Simulation summary

Crystal, Space group, Functional, Volume [Å³/atom], experimental value
C15 LuAl2, -, r2SCAN, 19.0, -
Li3Ni4Al3O10, "P2/m, No. 10", r²SCAN+U, 8.5, -
LuSc2Ni4Sb3, "P3m1, No. 156", PBE, 18.2, -
Ba3Fe4Ni2As6, "C2/m, No. 12", r2SCAN, 20.8, -
CeCu2Al7, "Amm2, No. 38", PBE, 17.4, -
Li2NiFe3F12, "P321, No. 150", r²SCAN+U, 10.7, -
TlLuTeSe, "P2_1/m, No. 11", r²SCAN+rVV10, 30.2, -
NaNbS2, "P6_3/mmc, No. 194", PBE, 18.0, volume 17.81 Å³/atom (diffraction)
KCd2AlS4, "I-42m, No. 121", r²SCAN+rVV10, 23.8, -
AgGaSi2P4, "Pm, No. 6", HSEsol, 19.2, -
RbV2Br7, I41/amd, r²SCAN+U+rVV10, 28.2, -
lead(II) chloride, "Pca2_1, No. 29", r²SCAN+rVV10, 28.4, PbCl2 (Pnma): volume 25.91 Å³/atom (diffraction)
Zn2Ge3O8, P4332, r2SCAN, 10.7, volume 10.65 Å³/atom (diffraction)
YbMn2Sb2, "P-3m1, No. 164", r2SCAN, 25.6, volume 26.35 Å³/atom (diffraction)
CsAl2F6, "R-3m, No. 166", r2SCAN, 15.2, -
Li3Pt2, R-3m, r2SCAN, 14.3, -
CsBeSF, "P-6m2, No. 187", HSE06, 26.3, -
LiMg2In, "Fm-3m, No. 225", r2SCAN, 20.5, -
BiCdO3, "P2_1/c, No. 14", r²SCAN+D4, 13.9, -
Mg3MnS4, "P-43m, No. 215", r²SCAN+rVV10, 22.3, -
manganese cobaltite, "I-4, No. 82", r²SCAN+U, 13.2, -
LiY5Sn3, "P6_3/mcm, No. 193", PBE, 26.8, -
Cs2PtHg, "Cmcm, No. 63", r2SCAN, 40.1, -
KAgBr3, "C2/m, No. 12", r²SCAN+rVV10, 29.5, -
SrMg2CrN4, "I-42m, No. 121", r2SCAN, 12.9, -
Hf2NiBe, "Amm2, No. 38", r2SCAN, 15.8, -
Mo2ZnN, "Cmcm, No. 63", PBE, 12.7, -
PaRu2Ga, "P6_3/mmc, No. 194", r2SCAN, 17.4, -
HfTe2Se3, "Cmcm, No. 63", r2SCAN, 31.0, -
RbTi2HTe2, "P4/mmm, No. 123", r²SCAN+rVV10, 23.3, -
RbNa3Pt2C4, "P2_1/m, No. 11", r2SCAN, 20.0, -
BaZn2P2, P-3m1, r²SCAN+rVV10, 21.8, BaZn2P2 (I4/mmm): volume 21.37 Å³/atom (diffraction)